First-principles data

Within revPBE, RuIr2VO8 (space group Cmm2, #35) (in the RuIr2NbO8 lattice) is found to have an average DOS within approximately ±0.4 eV of the Fermi level of 0.570 states/eV per atom, a spin polarisation near the Fermi level of 14.87 % and a largest local spin magnetic moment μ_spin of 0.818 μB.
LiCo2 (space group P63/mmc, #194) (treated as non-magnetic) was studied in r²SCAN (remark: doubtful), where its average DOS within approximately ±0.4 eV of the Fermi level equals 1.462 states/eV per atom.
Within DFT-LDA, Au3InSn4 (space group P-3m1, #164) (under biaxial strain of -0.75% in the (11-20) plane) is found to have an average DOS within approximately ±0.4 eV of the Fermi level of 0.403 states/eV per atom, an E(ε) − E(0) of 0.498 meV atom⁻¹ and a ⟨σ∥⟩ (tension positive) of -0.433 GPa.
SnGeSe4 (space group C2, #5) was studied in DFT-LDA (remark: doubtful), where its average DOS within approximately ±0.4 eV of the Fermi level equals 0.283 states/eV per atom.
hexagonal MnPtGa (treated as non-magnetic) was studied in DFT-LDA, where its average DOS within approximately ±0.4 eV of the Fermi level equals 1.813 states/eV per atom.
Within r²SCAN, Hf5TiN6 (space group C2/m, #12) is found to have an average DOS within approximately ±0.4 eV of the Fermi level of 0.322 states/eV per atom.
In experiments on unstrained ZrFe6Ge6 (P6/mmm), the ordered moment is 1.96 μB (for Fe, 2 K, powder neutron diffraction). Within r²SCAN, ZrFe6Ge6 (space group P6/mmm, #191) (under biaxial strain of -1.2% in the (11-20) plane) is found to have an average DOS within approximately ±0.4 eV of the Fermi level of 0.480 states/eV per atom, a spin polarisation near the Fermi level of -18.39 %, a largest local spin magnetic moment μ_spin of 2.473 μB, an E(ε) − E(0) of 4.008 meV atom⁻¹ and a ⟨σ∥⟩ (tension positive) of -3.950 GPa.
Within AM05, V2GaO4 (space group Fd-3m, #227) (under biaxial strain of +2% in the (110) plane) is found to have an average DOS within approximately ±0.4 eV of the Fermi level of 0.675 states/eV per atom.
InB3N4 (space group C2/m) was studied in r2SCAN+D3(BJ), where its average DOS within approximately ±0.4 eV of the Fermi level equals 0.086 states/eV per atom.
ZrTiCu2 (space group Cm, #8) was studied in GGA-PBEsol, where its average DOS within approximately ±0.4 eV of the Fermi level equals 1.094 states/eV per atom, its spin polarisation near the Fermi level equals 0.30 % and its largest local spin magnetic moment μ_spin equals 0.252 μB.
Fe8Co7Ni (space group P4/mmm, #123) was studied in GGA-PBE, where its average DOS within approximately ±0.4 eV of the Fermi level equals 0.823 states/eV per atom, its spin polarisation near the Fermi level equals -64.06 % and its largest local spin magnetic moment μ_spin equals 2.765 μB.
Within PBE+D3(BJ), MoW3Te8 (space group Pm, #6) (-2.4% [100] uniaxial strain) (remark: doubtful: the cells may differ in a second way, such as a distortion that only some of them made, so their differences needn't come from the stated change) is found to have an average DOS within approximately ±0.4 eV of the Fermi level of 0.283 states/eV per atom, an E(ε) − E(0) of 5.153 meV atom⁻¹ and a longitudinal stress in uniaxial tension (+) or compression (−) of -3.146 GPa.
CrNbN2 (space group P4/mmm, #123) (treated as non-magnetic) was studied in GGA-PBEsol, where its average DOS within approximately ±0.4 eV of the Fermi level equals 0.993 states/eV per atom and its energy relative to the FM-initialized state equals 395.9 meV per Cr atom.
HfZrN2 (space group Pmma, #51) was studied in DFT-LDA, where its average DOS within approximately ±0.4 eV of the Fermi level equals 0.255 states/eV per atom.
Within GGA-PBEsol, GaAl5N4As2 (space group P3m1, #156) (under biaxial strain of +3% in the (0001) plane) is found to have an average DOS within approximately ±0.4 eV of the Fermi level of 0.093 states/eV per atom.
Ag5CuSn6 (space group P-3m1) (-0.5% biaxial strain in the (0001) plane) was studied in LDA (VWN), where its average DOS within approximately ±0.4 eV of the Fermi level equals 0.335 states/eV per atom.